## monoclinic strontium magnesium tungsten oxide (Sr2MgWO6) (space group C2/m, monoclinic)
HSE06 results
calculated band gap Eg: 4.46 eV
measured: Sr2MgWO6 (I4/m): band gap 3.6 eV (powder, diffuse reflectance)

## orthorhombic BiSbS3 (space group Pnma, orthorhombic)
HSE06 results
calculated band gap Eg: 1.84 eV

## monoclinic calcium antimonide (CaSb2) (space group C2/m, monoclinic)
r2SCAN+rVV10 results
calculated band gap Eg: 0.00 eV
measured: CaSb2 (P21/m): band gap 0 eV (a metal, no gap)

## monoclinic gallium selenide (Ga2Se3) (space group P2_1/m, monoclinic)
DD-RSH-CAM with spin-orbit coupling results
calculated band gap Eg: 2.28 eV
measured: Ga2Se3 (phase not stated): band gap 1.9 eV

## HfZrO4 (space group P21)
r²SCAN results
calculated band gap Eg: 4.59 eV

## monoclinic copper indium telluride (CuIn5Te8) (space group C2, monoclinic)
HSE06 results
calculated band gap Eg: 0.96 eV
measured: CuIn5Te8 (alloy, I-42m): band gap 0.94 eV (UV-vis absorption)

## Mg2AlAsN4 (space group P1)
HSE06 results
calculated band gap Eg: 3.88 eV

## FeGeSbO6 (space group P-31c)
HSE06 results
calculated band gap Eg: 3.55 eV

## orthorhombic Mg15CdSe8S8 (space group Fmm2, orthorhombic)
r2SCANh results
calculated band gap Eg: 3.81 eV

## Mg3HgTe4 (space group P-43m)
HSE06 results
calculated band gap Eg: 1.97 eV

## SrCuScTe3 (space group Cmcm)
HSE06 results
calculated band gap Eg: 0.92 eV

## rhombohedral GdSbTe3 (space group R3m, rhombohedral)
HSE06 results
calculated band gap Eg: 1.10 eV